formula  symmetry  system  method  result  experimental value
orthorhombic Fe4PtNi  Cmmm  -0.8% equibiaxial strain in (001)  GGA-PBEsol  net magnetization 1.85 Bohr magnetons per atom  -
KTaO3  Pm-3m  -  MACE-MPA-0 (machine-learned potential)  V/N 13.1 A^3/atom  volume = 12.69 Å³/atom (298 K, diffraction)
monoclinic SmS2  P21/c  -  GGA-PBEsol  mean bond length between the Sm site and its 9 nearest neighbours 2.907 Å  -
tetragonal Ni4Pt4Cu  I4/mmm  -1.5% equibiaxial strain in (110)  GGA-PBEsol  out-of-plane strain ε_⊥ for the (110) orientation 1.948 %  -
tetragonal MgCd2ZnSe4  P-42m  -  r²SCAN  frequency of the lowest Γ-point optical mode (negative values denote imaginary frequencies) 42.69 1/cm  -
monoclinic MgAgGaTe3  Cm  -  GW (G0W0 from r2SCAN)  theoretical energy gap 1.24 eV  -
monoclinic ZrTiSn2S8  C2/m  -  PET-OMAD-S (machine-learned potential)  V/N 22.0 A^3/atom  -
cubic Cs2NpCl6  Fm-3m  -  LDA+U  highest spin moment of any atom 3.286 μB  -
triclinic C7H5NO5  P-1  -1.6% equibiaxial strain in (100)  rVV10  average electron effective mass 3.24 mₑ  -
tetragonal La2MnZnAs2O2  P-4m2  -  HSE  theoretical energy gap 1.92 eV  -
Nb3FeCu  Fmmm  -  GGA-PBEsol  V/N 15.5 A^3/atom  -
triclinic NaSeO4  P-1  at the lattice parameters of NaSO4  HSE  lowest photon energy hν with α ≥ 10 μm⁻¹ 6.652 eV; R at 589 nm 6.022 %; refractive index at 589 nm 1.650; extinction coefficient k at 589 nm 0.000; refractive index at 193 nm 2.032; extinction coefficient k at 193 nm 0.081  -